DFT results

When L12 Al₃Sc in Pm3̄m is calculated with PBEsol, the Poisson's ratio (Hill average) is 0.178, the longitudinal speed of sound in a polycrystal is 7.891 km/s, the transverse speed of sound in a polycrystal is 4.939 km/s and the elastic Debye temperature is 631.1 K. Experiment gives Al3Sc (Pm-3m) a Poisson's ratio of 0.201.
We ran PBEsol on rock-salt RbCl in Fm-3m (at 0.5 GPa) and found that its Poisson's ratio (Hill average) is 0.301, its longitudinal speed of sound in a polycrystal is 3.230 km/s, its transverse speed of sound in a polycrystal is 1.724 km/s and its elastic Debye temperature is 176.9 K. In the lab, RbCl (B1, Fm-3m) at ambient pressure shows a transverse speed of sound of 1.62 km/s (polycrystal). In the lab, RbCl (NaCl structure, Fm-3m) at ambient pressure shows a longitudinal speed of sound of 3.093 km/s (polycrystal, derived from elastic constants and density, VRH average) and a Debye temperature of 169 K (298 K, from elastic constants). In the lab, RbCl (rock salt, Fm-3m) at ambient pressure shows a Poisson's ratio of 0.297 (295 K, Hill average from single-crystal stiffnesses, ultrasonic pulse).
When perovskite F₃KMg is calculated with PBE, the Poisson's ratio (Hill average) is 0.234, the longitudinal speed of sound in a polycrystal is 6.423 km/s, the transverse speed of sound in a polycrystal is 3.786 km/s and the elastic Debye temperature is 527.3 K. In experiments on F3KMg (Pm-3m), the Poisson's ratio is 0.233 (perovskite, single crystal, 293 K, Hill average of single-crystal constants, ultrasonic pulse), the longitudinal speed of sound is 6.669 km/s (perovskite, single crystal, 293 K, Hill average of single-crystal constants, ultrasonic pulse), the transverse speed of sound is 3.87 km/s (perovskite structure, polycrystal) and the Debye temperature is 547 K (295 K, from elastic constants, from the room-temperature average sound velocity listed by Poirier).
When CMo₂N₂Ta in P6̄m2 is calculated with PBEsol, the Poisson's ratio (Hill average) is 0.229, the longitudinal speed of sound in a polycrystal is 7.912 km/s, the transverse speed of sound in a polycrystal is 4.689 km/s and the elastic Debye temperature is 712.5 K.
We ran r2SCAN on NbMo in Pm-3m and found that its Poisson's ratio (Hill average) is 0.341, its longitudinal speed of sound in a polycrystal is 5.937 km/s, its transverse speed of sound in a polycrystal is 2.914 km/s and its elastic Debye temperature is 381.3 K. Measurements on Nb0.5Mo0.5 (alloy, bcc, Im-3m) find a Debye temperature of 380 K (calorimetric).
We ran PBEsol on CsI in Fm-3m and found that its Poisson's ratio (Hill average) is 0.308, its longitudinal speed of sound in a polycrystal is 2.030 km/s, its transverse speed of sound in a polycrystal is 1.069 km/s and its elastic Debye temperature is 93.27 K. In experiments on CsI (CsCl type, Pm-3m), the longitudinal speed of sound is 2.225 km/s (286 K, Hill average of single-crystal elastic constants, ultrasonic pulse) and the transverse speed of sound is 1.276 km/s (286 K, Hill average of single-crystal elastic constants, ultrasonic pulse). In experiments on CsI (Pm-3m), the Poisson's ratio is 0.265 (isotropic value compiled from measured elastic data) and the Debye temperature is 101 K (calorimetric, approximate high-temperature limit).
When Heusler AlNbRu₂ is calculated with PBEsol, the Poisson's ratio (Hill average) is 0.285, the longitudinal speed of sound in a polycrystal is 6.702 km/s, the transverse speed of sound in a polycrystal is 3.678 km/s and the elastic Debye temperature is 502.2 K.
We ran PBEsol on rock-salt HfC in Fm-3m and found that its Poisson's ratio (Hill average) is 0.202, its longitudinal speed of sound in a polycrystal is 6.269 km/s, its transverse speed of sound in a polycrystal is 3.830 km/s and its elastic Debye temperature is 546.9 K. As measured, it has a Poisson's ratio of 0.18 (cubic) and a Debye temperature of 553 K (from elastic constants, per gram-atom of alloy).
When antifluorite Ca₂Ge is calculated with PBE, the Poisson's ratio (Hill average) is 0.223, the longitudinal speed of sound in a polycrystal is 4.962 km/s, the transverse speed of sound in a polycrystal is 2.962 km/s and the elastic Debye temperature is 309.6 K.
When rocksalt SbSc is calculated with PBEsol, the Poisson's ratio (Hill average) is 0.277, the longitudinal speed of sound in a polycrystal is 4.649 km/s, the transverse speed of sound in a polycrystal is 2.583 km/s and the elastic Debye temperature is 294.8 K.
We ran PBEsol on antifluorite Li₂S in Fm3̄m ((111) in-plane biaxial strain of -2.4%) and found that its Poisson's ratio (Hill average) is 0.206, its longitudinal speed of sound in a polycrystal is 7.388 km/s, its transverse speed of sound in a polycrystal is 4.496 km/s and its elastic Debye temperature is 606.3 K.
When 3C-AlN is calculated with PBEsol, the Poisson's ratio (Hill average) is 0.253, the Vickers hardness (empirical estimate) is 18.05 GPa, the longitudinal speed of sound in a polycrystal is 10.55 km/s, the transverse speed of sound in a polycrystal is 6.069 km/s and the elastic Debye temperature is 916.8 K. Measurements on AlN (P63mc) find a longitudinal speed of sound of 10500 m/s (ceramic) and a transverse speed of sound of 6.27 km/s (ceramic, density 3.23 g/cm3). Measurements on AlN (hexagonal, P63mc) find a Poisson's ratio of 0.25 (ceramic). Measurements on AlN (wurtzite, P63mc) find a Knoop hardness of 1200 kgf/mm² (300 K) and a Debye temperature of 1150 K.
We ran PBEsol on Mo₃Nb in P2/m and found that its Poisson's ratio (Hill average) is 0.312, its longitudinal speed of sound in a polycrystal is 6.345 km/s, its transverse speed of sound in a polycrystal is 3.319 km/s and its elastic Debye temperature is 440.6 K.
When galena (PbS) in Fm3̄m is calculated with PBEsol, the Poisson's ratio (Hill average) is 0.268, the longitudinal speed of sound in a polycrystal is 3.680 km/s, the transverse speed of sound in a polycrystal is 2.073 km/s and the elastic Debye temperature is 232.7 K. Measurements on it find a Poisson's ratio of 0.27 (polycrystal), a longitudinal speed of sound of 3450 m/s (300 K, ultrasonic pulse-echo), a transverse speed of sound of 1910 m/s (NaCl type) and a Debye temperature of 228 K.
We ran PBEsol on K2Te in Fm-3m and found that its Poisson's ratio (Hill average) is 0.292, its longitudinal speed of sound in a polycrystal is 3.022 km/s, its transverse speed of sound in a polycrystal is 1.639 km/s and its elastic Debye temperature is 154.3 K.
When rock-salt CsH in Fm-3m is calculated with PBE, the Poisson's ratio (Hill average) is 0.201, the longitudinal speed of sound in a polycrystal is 2.349 km/s, the transverse speed of sound in a polycrystal is 1.438 km/s and the elastic Debye temperature is 146.8 K.
We ran PBEsol on GaP and found that its Poisson's ratio (Hill average) is 0.242, its longitudinal speed of sound in a polycrystal is 6.122 km/s, its transverse speed of sound in a polycrystal is 3.573 km/s and its elastic Debye temperature is 434.1 K. Experimentally, it has a Poisson's ratio of 0.244 (isotropic average of measured elastic constants), a longitudinal speed of sound of 6.32 km/s (298 K), a transverse speed of sound of 3.75 km/s and a Debye temperature of 460 K (cubic).
When half-Heusler PdSbSc in F4̄3m is calculated with PET-OMAD-S (machine-learned potential), the Poisson's ratio (Hill average) is 0.310, the longitudinal speed of sound in a polycrystal is 4.687 km/s, the transverse speed of sound in a polycrystal is 2.461 km/s and the elastic Debye temperature is 298.1 K.
We ran revPBE+D3 on fluorite-type SrCl2 in Fm-3m and found that its Poisson's ratio (Hill average) is 0.323, its longitudinal speed of sound in a polycrystal is 4.307 km/s, its transverse speed of sound in a polycrystal is 2.204 km/s and its elastic Debye temperature is 238.1 K. When it is measured, the Poisson's ratio is 0.327 (fluorite, 298 K, Hill average of single-crystal constants, Brillouin scattering elastic constants), the longitudinal speed of sound is 4.3 km/s (195 K, orientational average), the transverse speed of sound is 2.168 km/s (fluorite, 300 K, isotropic Hill average from single-crystal constants, pulse ultrasonic elastic constants) and the Debye temperature is 235.7 K (fluorite, 300 K, from elastic constants, from Hill average velocities, pulse ultrasonic elastic constants).
When MgAgAs-type LuNiSb is calculated with PBEsol, the Poisson's ratio (Hill average) is 0.241, the longitudinal speed of sound in a polycrystal is 4.445 km/s, the transverse speed of sound in a polycrystal is 2.597 km/s and the elastic Debye temperature is 317.4 K. When it is measured, the longitudinal speed of sound is 4.5 km/s (polycrystal, 295 K, ultrasonic pulse measurement) and the transverse speed of sound is 2.585 km/s (polycrystal, 295 K, ultrasonic pulse measurement).
When 3C-CSi in F4̄3m (ε_[110] = -1.6%, uniaxial) is calculated with PBEsol, the Poisson's ratio (Hill average) is 0.179, the longitudinal speed of sound in a polycrystal is 12.18 km/s, the transverse speed of sound in a polycrystal is 7.617 km/s and the elastic Debye temperature is 1151 K. In the lab, unstrained CSi (3C, F-43m) shows a Debye temperature of 1200 K. In the lab, unstrained CSi (cubic, F-43m) shows a longitudinal speed of sound of 11.2 km/s. In the lab, unstrained CSi (phase not stated) shows a transverse speed of sound of 7.27 km/s (approximate). In the lab, unstrained CSi (β, F-43m) shows a Poisson's ratio of 0.19.
When fcc Ir in Fm-3m is calculated with PET-OMAD-S (machine-learned potential), the Poisson's ratio (Hill average) is 0.225, the longitudinal speed of sound in a polycrystal is 5.675 km/s, the transverse speed of sound in a polycrystal is 3.382 km/s and the elastic Debye temperature is 462.1 K. As measured, it has a Poisson's ratio of 0.26, a longitudinal speed of sound of 5.444 km/s (298 K, quasi-isotropic), a transverse speed of sound of 3.14 km/s (cubic, 0 K) and a Debye temperature of 430 K (moderate-temperature value).
When diamond-cubic Ge in Fd-3m is calculated with PBEsol, the Poisson's ratio (Hill average) is 0.212, the Vickers hardness (empirical estimate) is 7.235 GPa, the longitudinal speed of sound in a polycrystal is 4.985 km/s, the transverse speed of sound in a polycrystal is 3.012 km/s and the elastic Debye temperature is 349.4 K. Experiment gives it a Poisson's ratio of 0.28, a Knoop hardness of 780 kgf/mm² (diamond, 300 K), a longitudinal speed of sound of 5400 m/s, a transverse speed of sound of 3.18 km/s (298 K, quasi-isotropic) and a Debye temperature of 370 K (diamond structure, approximate value).
We ran PBEsol on cubic Na₂S and found that its Poisson's ratio (Hill average) is 0.245, its longitudinal speed of sound in a polycrystal is 5.354 km/s, its transverse speed of sound in a polycrystal is 3.111 km/s and its elastic Debye temperature is 362.2 K.
We ran PBEsol on Fe3Ag in Pm-3m and found that its Poisson's ratio (Hill average) is 0.345, its longitudinal speed of sound in a polycrystal is 5.371 km/s, its transverse speed of sound in a polycrystal is 2.610 km/s and its elastic Debye temperature is 375.4 K.
When NaCl-type BaS (pressurized to 2 GPa) is calculated with PBEsol, the Poisson's ratio (Hill average) is 0.283, the longitudinal speed of sound in a polycrystal is 4.498 km/s, the transverse speed of sound in a polycrystal is 2.475 km/s and the elastic Debye temperature is 262.4 K.
We ran PBEsol on pyrite FeS₂ in Pa3̄ and found that its Poisson's ratio (Hill average) is 0.175, its longitudinal speed of sound in a polycrystal is 8.549 km/s, its transverse speed of sound in a polycrystal is 5.368 km/s and its elastic Debye temperature is 756.1 K. Experimentally, it has a Poisson's ratio of 0.137 (pyrite), a longitudinal speed of sound of 8.4 km/s (pyrite), a transverse speed of sound of 5.18 km/s (pyrite, isotropic polycrystalline average) and a Debye temperature of 645 K (pyrite, calorimetric).
We ran PET-OMAD-S (machine-learned potential) on Ag and found that its Poisson's ratio (Hill average) is 0.339, its longitudinal speed of sound in a polycrystal is 3.930 km/s, its transverse speed of sound in a polycrystal is 1.941 km/s and its elastic Debye temperature is 254.3 K. In experiments on Ag (Fm-3m), the Poisson's ratio is 0.367 (fcc), the longitudinal speed of sound is 3.7 km/s (isotropic material), the transverse speed of sound is 1.677 km/s (298 K) and the Debye temperature is 225 K (fcc, bulk value).
When fcc Ca in Fm3̄m is calculated with PBE, the Poisson's ratio (Hill average) is 0.295, the longitudinal speed of sound in a polycrystal is 4.242 km/s, the transverse speed of sound in a polycrystal is 2.288 km/s and the elastic Debye temperature is 218.4 K. Measurements on it find a Poisson's ratio of 0.31 (fcc, polycrystal, derived from measured elastic moduli), a longitudinal speed of sound of 4180 m/s (α (Cu type, fcc)), a transverse speed of sound of 2.49 km/s and a Debye temperature of 226 K (calorimetric, fit of Debye model to heat capacity).
We ran PET-OMAD-S (machine-learned potential) on zinc-blende CdSe in F-43m and found that its Poisson's ratio (Hill average) is 0.369, its longitudinal speed of sound in a polycrystal is 3.544 km/s, its transverse speed of sound in a polycrystal is 1.617 km/s and its elastic Debye temperature is 178.3 K. Experiment gives CdSe (P63mc) a Poisson's ratio of 0.37, a longitudinal speed of sound of 3.86 km/s (300 K), a transverse speed of sound of 1.54 km/s (300 K) and a Debye temperature of 181 K.
We ran PBEsol on rocksalt CaS (pressurized to 2 GPa) and found that its Poisson's ratio (Hill average) is 0.235, its longitudinal speed of sound in a polycrystal is 6.854 km/s, its transverse speed of sound in a polycrystal is 4.032 km/s and its elastic Debye temperature is 477.3 K.
When NaSbF6 in Fm-3m (at 5 GPa) is calculated with PBEsol, the Poisson's ratio (Hill average) is 0.379.